## Cd2Pb2SSe3 (space group P3m1, #156)
GGA-PBEsol results
cell volume per atom: 31.4 Å³/atom

## HgHfBr6 (space group R-3, #148)
DFT-LDA results
cell volume per atom: 27.1 Å³/atom

## Ta2TiWC2 (space group P3m1, #156)
MACE-MPA-0 (machine-learned potential) results
cell volume per atom: 13.2 Å³/atom

## Ti4TaAg3Al2 (space group P4mm)
MACE-MPA-0 (machine-learned potential) results
cell volume per atom: 16.9 Å³/atom

## TaTiW (space group Imma)
r²SCAN results
cell volume per atom: 17.0 Å³/atom

## BaO4 (space group P2/m, #10)
r2SCAN+D3(BJ) results
cell volume per atom: 15.2 Å³/atom

## Y3ZnAl2 (space group P4/mmm)
r2SCAN+SOC results
cell volume per atom: 23.1 Å³/atom

## WRh4Al3 (space group P4/mmm, #123)
HSE results
cell volume per atom: 13.4 Å³/atom

## Hf2NbZn (space group P4/mmm, #123)
PET-OMAD-S (machine-learned potential) results
cell volume per atom: 18.5 Å³/atom

## Mg4IrCu (space group I422, #97), external pressure of 5 GPa
GGA-PBEsol results
cell volume per atom: 16.8 Å³/atom

## ordered In0.5Al0.5Sb (space group R3m, #160), uniaxially strained by +1.6% along [11-20]
optB86b-vdW results
cell volume per atom: 32.8 Å³/atom

## kesterite Ag2ZnSnS4, external pressure of 2 GPa
PET-OMAD-S (machine-learned potential) results
cell volume per atom: 21.6 Å³/atom

## Ti2Zr4N3 (space group Cm, #8)
GGA-PBEsol results
cell volume per atom: 14.3 Å³/atom

## Tl2PtIBr5 (space group I4mm, #107)
SevenNet-0 (machine-learned potential) results
cell volume per atom: 34.2 Å³/atom

## HfV4Mo3 (space group P4/mmm, #123)
r²SCAN results
cell volume per atom: 15.0 Å³/atom

## Mg2RhAl3 (space group R-3m)
DFT-LDA results
cell volume per atom: 16.2 Å³/atom

## HfTiTa6Si4 (space group Amm2)
r²SCAN results
cell volume per atom: 16.2 Å³/atom

## BiSbTe3 (space group P21/m, #11)
PET-OMAD-S (machine-learned potential) results
cell volume per atom: 34.5 Å³/atom

## GaAl2As2P (space group I-4m2)
r²SCAN results
cell volume per atom: 22.0 Å³/atom

## Ba2Bi2O2Te3 (space group C2/m, #12)
r²SCAN results
cell volume per atom: 30.8 Å³/atom

## MgZr2Al (space group P4/mmm, #123)
GGA-PBEsol results
cell volume per atom: 19.9 Å³/atom

## Sr2AgSi (space group Amm2, #38)
r²SCAN results
cell volume per atom: 30.2 Å³/atom

## Hf3ZrN4Se2 (space group Cm)
r²SCAN results
cell volume per atom: 15.1 Å³/atom

## FeNi2MgN (space group P4/mmm, #123)
r²SCAN results
cell volume per atom: 11.2 Å³/atom

## CsKPbF6 (space group P3m1), -3% biaxial strain in the (0001) plane
OFR2 results
cell volume per atom: 17.2 Å³/atom

## Sr2PdAgN (space group P4/mmm)
HSE03 results
cell volume per atom: 22.7 Å³/atom

## CsRb2NbSe3Te (space group Cm, #8), uniaxially strained by +3% along [010]
GGA-PBEsol results
cell volume per atom: 38.2 Å³/atom

## CuNb2Sb3 (space group P-4m2, #115), uniaxially strained by -0.75% along [001]
PET-MAD-S 1.6 (machine-learned potential) results
cell volume per atom: 19.9 Å³/atom

## wurtzite InAs (space group P63mc, #186)
DFT-LDA results
cell volume per atom: 27.2 Å³/atom
measured: InAs (F-43m): volume = 27.79 Å³/atom (diffraction)

## ordered Si0.25Ge0.75N (space group Pm, #6)
r2SCAN+D3(BJ) results
cell volume per atom: 13.8 Å³/atom

## LiO (space group P-6m2, #187), external pressure of 12 GPa
r²SCAN results
cell volume per atom: 7.3 Å³/atom
measured: LiO (P63/mmc) at ambient pressure: volume = 8.37 Å³/atom (diffraction)

## MgCN2 (space group R-3m, #166), +0.75% (0001) biaxial strain
DFT-LDA results
cell volume per atom: 10.6 Å³/atom